Computed values

ordered Mg$_{0.5}$Zn$_{0.5}$O (space group P4/mmm, #123), [001]–[100] shear strain: +3%
functional: PBE
calculated electronic band gap: 1.66 eV
experimental value: Mg0.5Zn0.5O (alloy): band gap = 4.5 eV (film)

3C-SiC (space group F-43m, #216), [001]–[110] shear strain: +1.8%
functional: PBE+D2
calculated electronic band gap: 1.27 eV
experimental value: unstrained SiC (3C, F-43m): band gap = 2.23 eV (300 K)

Mo$_2$TaC$_2$N (space group P-3m1, #164)
functional: r2SCAN
calculated electronic band gap: 0.00 eV

rock-salt CaTe (space group Fm-3m), +1% biaxial strain in the (001) plane
functional: r2SCAN
calculated electronic band gap: 2.02 eV
experimental value: unstrained CaTe (Fm-3m): optical gap = 4.1 eV

Al3AsSb2 (space group I-4m2), on the lattice of Al3PSb2
functional: PBE
calculated electronic band gap: 0.96 eV

half-Heusler LiZnAs (space group F-43m), -3% biaxial strain in the (001) plane
functional: GW (G₀W₀@PBEsol)
calculated electronic band gap: 1.17 eV
experimental value: unstrained LiZnAs (F-43m): band gap = 1.51 eV

CsLiF2 (space group P4/mmm)
functional: HSE06@PBE
calculated electronic band gap: 5.71 eV

rock salt BaS, (001)-plane biaxial strain: -1%
functional: PBE
calculated electronic band gap: 2.13 eV
experimental value: unstrained BaS (Fm-3m): band gap = 3.78 eV

ZnSe, (001)-plane biaxial strain: +1.6%
functional: TASK
calculated electronic band gap: 2.78 eV
experimental value: unstrained ZnSe (F-43m): band gap = 2.7 eV (bulk)

TaAs (space group I4$_1$md, #109), fixed TaP cell
functional: PBEsol
calculated electronic band gap: 0.00 eV

In$_2$AlNP$_2$ (space group Imm2, #44)
functional: RPBE
calculated electronic band gap: 0.16 eV

BaSb2O6 (space group P-31m)
functional: PW91
calculated electronic band gap: 3.12 eV

TiAl$_3$ (space group P4/mmm, #123), fixed CoAl$_3$ cell
functional: LDA
calculated electronic band gap: 0.00 eV
experimental value: unstrained TiAl3 (phase not stated): band gap = 0 eV (metallic, no gap)

ZnO (space group F-43m), +1.5% biaxial strain in the (001) plane, other dimensions held
functional: HSE06@PBE
calculated electronic band gap: 2.35 eV
experimental value: unstrained ZnO (zinc blende, F-43m): band gap = 3.27 eV

CdHgS2 (space group P-4m2)
functional: GLLB-SC
calculated electronic band gap: 1.11 eV

InP
functional: LDA
calculated electronic band gap: 0.59 eV
experimental value: band gap = 1.42 eV (zincblende, direct)